- BaSi2 [P6/mmm, No. 191], (11-20) facet, t_film = 8.2 Å: PW91 work function 3.2 eV
- PtHfSe4 [C2/m, No. 12], 2D form, 2 monolayers: HSE06@PBE calculated band gap 1.0 eV
- GaInP2 [Pmn2_1, No. 31], (100) facet, t_film = 4.0 Å: HSE06@PBE electron affinity 3.4 eV
- thenardite-type Ag2SO4, (010) facet, t_film = 14.2 Å: SCAN electron affinity 4.8 eV
- SnSi3C4 [P-43m, No. 215]: PET-OMat-S+D3(BJ) (machine-learned potential) shear modulus (Hill average) 151.3 GPa, Young's modulus (Hill average) 358.0 GPa, highest zone-centre vibration of the computed cell 800.5 cm⁻¹, energy of mixing from SiC and SnC in the F-43m structure 96.00 meV/atom, Poisson's ratio (Hill average) 0.183, Vickers hardness (empirical estimate) 22.85 GPa
- zircon-type ThSiO4: MACE-MPA-0 (machine-learned potential) volume 14 Å³/atom [experiment: volume = 13.43 Å³/atom (diffraction)]
- Ga4TeSe3 [P3m1, No. 156], bromine substitutional on selenium (site 2 of 3), 1 in every 12 substituted: PBE+D3(BJ) (remark: doubtful) substitution energy 0.7 eV
- Zn5Se4Te [R3m], (11-20) surface, 8.0 Å film: DFT-LDA surface energy 0.5 J/m2
- NaLi3Sb2Nb2O12 [R3, No. 146]: GGA-PBE density 4.954 g/cm³, mean distance to the nearest neighbour 2.003 Å, lattice constant a 5.296 Å, lattice constant c 27.54 Å, mean distance from Li to its 3 nearest neighbours 2.094 Å, mean distance from Na to its 3 nearest neighbours 2.222 Å
- AlGaInSb3 [Imm2, No. 44], (100) facet, t_film = 11.1 Å: PBE+D3 (remark: doubtful: it includes the strain energy of another functional's geometry) surface energy 0.6 J/m2
- AlInN2 [Pna2_1, No. 33]: PET-OMAD-S+D3(BJ) (machine-learned potential) formation energy -0.8 eV/atom
- NbVN2 [P3m1], (11-20) surface, 9.2 Å film: WC work function 3.7 eV
- Zr3HfS8 [Pm, No. 6], tantalum substitutional on zirconium (site 1 of 3), 1 in every 6 substituted: GGA-PBEsol substitution energy 2.2 eV
- CdCl2-type NiCl2 [R-3m, No. 166], 2D form, 2 monolayers: rev-vdW-DF2 electron affinity 5.7 eV
- TiHfN2 [P-6m2, No. 187], (11-20) facet, t_film = 9.1 Å: GGA-PBE work function 3.7 eV
- PdAl2 [Fm-3m], (311) surface, 8.9 Å film: r2SCAN+rVV10 work function 4.4 eV
- Ni3CoGe2Si2 [Pm, No. 6]: DFT-LDA density of states within about 0.4 eV of the Fermi level 0.344 states/eV per atom
- Sn2SiGe5 [P3m1, No. 156]: GGA-PBE volume 26 Å³/atom
- TiSSe [P3m1, No. 156], 2D form, 3 monolayers: PBE+D3(BJ) mean distance to the nearest neighbour 2.451 Å, height between the outermost atoms 14.53 Å, mean spacing of the layers 5.770 Å
- Rb2SbBr6 [Fm-3m, No. 225]: PET-MAD-S 1.6 (machine-learned potential) volume 34 Å³/atom [experiment: Rb2SbBr6 (I41/amd): volume = 34.54 Å³/atom (diffraction)]
- Ag9InGaBi [P3], neutral Ag interstitial, 36-atom cell, from the pure elements: PET-OMat-S (machine-learned potential) formation energy 0.7 eV
- Si3Ge5 [Cm, No. 8]: Tersoff (force field) energy of mixing from Si and Ge in the C2/m structure 0.541 meV/atom
- orthorhombic Bi2Se3, (100) facet, t_film = 5.8 Å: GGA-PBE surface energy 0.1 J/m2
- SrCaMg4 [P63mc]: GGA-PBEsol energy of mixing from SrMg2 and CaMg2 in the P63/mmc structure 1.487 meV/atom
- MoS2, 2D form: rSCAN electron affinity 4.2 eV
- HfZr, (11-20) film, about 10 Å thick, with Mg for the outermost Hf: AM05 work function 2.7 eV
- Hf4N3 [I4/mmm], neutral N vacancy (site 2 of 2), 35-atom cell, Hf-rich: r2SCAN meta-GGA formation energy 0.1 eV
- Sn2Si3CGe4 [Imm2, No. 44], (010) facet, t_film = 6.0 Å: r2SCAN meta-GGA calculated band gap 0.0 eV
- PbNi4CaSi2 [P-6m2, No. 187], copper substitutional on nickel (7-fold site), 1 in every 16 substituted: PET-OMat-S (machine-learned potential) substitution energy 0.5 eV
- VTaH [Cm, No. 8], (010) facet, t_film = 8.0 Å: WC density of states within about 0.2 eV of the Fermi level 0.820 states/eV per atom
- GaAlAs2 [P3m1], (11-20) surface, 4.0 Å film: GGA-PBEsol ionization potential 5.7 eV
- ZnCd2MgS4 [P3m1, No. 156], (11-20) facet, t_film = 10.0 Å: HSE06@PBE calculated band gap 3.1 eV